Computed values

Q: What does r2SCAN+U give for Tl2Co3RuF12 (C2/m)?
A: The cell volume per atom is 16.3 A^3/atom.

Q: What does r2SCAN+rVV10 give for RbAmSe4 (P4/nbm)?
A: The cell volume per atom is 28.4 A^3/atom.

Q: What does DFT (r2SCAN) give for Sr2Au2Sn3 (Cmcm)?
A: The cell volume per atom is 27.2 A^3/atom.

Task: estimate the DFT (r2SCAN) result for Sr3Ir3Ga8 (Immm).
Answer: cell volume per atom 19.8 A^3/atom

Task: estimate the DFT (r2SCAN) result for Sc6Sn2Si (P-62m).
Answer: cell volume per atom 22.7 A^3/atom

Task: estimate the DFT (r2SCAN) result for Cu5SnO4(BO3)2 (P2_1/c).
Answer: cell volume per atom 10.4 A^3/atom

Q: What does DFT (r2SCAN) give for Zn8Al (I4/mmm)?
A: The cell volume per atom is 14.6 A^3/atom.

Task: estimate the r2SCAN+rVV10 result for K2Pd2UTe4 (C2/m).
Answer: cell volume per atom 29.6 A^3/atom

Task: estimate the r2SCAN+rVV10 result for C6H6BrNO (P2_1/c).
Answer: cell volume per atom 10.2 A^3/atom
In the lab, it shows a volume of 10.96 Å³/atom (294 K, diffraction).

Q: What does r2SCAN+rVV10 give for IrNb3S8 (C2/m)?
A: The cell volume per atom is 19.2 A^3/atom.

Task: estimate the r2SCAN+rVV10 result for Tl2CeS3 (C2/m).
Answer: cell volume per atom 27.5 A^3/atom

Task: estimate the DFT (r2SCAN) result for UOs4P12 (Im-3).
Answer: cell volume per atom 15.5 A^3/atom